wurtzite Ga0.75Sc0.25N with Al on 16.7% of the cation sites, stress-free, one quasi-random Ga28Sc12Al8N48 cell
functional: GGA-PBEsol
a: 3.259 Å
c-axis length: 5.154 Å

Mg/O co-doped GaN (4.17% Mg on metal sites, 4.17% O on anion sites) constrained to the flat-layered hexagonal geometry, unstressed, disorder represented by a single Ga₄₆Mg₂N₄₆O₂ quasirandom cell
functional: LDA
remark: not checked against measurements
a: 3.288 Å
c-axis length: 4.648 Å

L21 AlNbNi₂
functional: r²SCAN
remark: the lattice has imaginary phonons at 295 K in one or more functionals
lattice constant a: 5.9484 Å
measured: a = 5.97 Å

WSi₂ in I4/mmm, C11b crystal structure, hydrostatic pressure held at 4 GPa
functional: r²SCAN
lattice constant a: 3.192 Å
unit cell dimension c: 7.764 Å
measured: WSi2 (MoSi2 type, I4/mmm) at ambient pressure: a = 3.212, c = 7.835 Å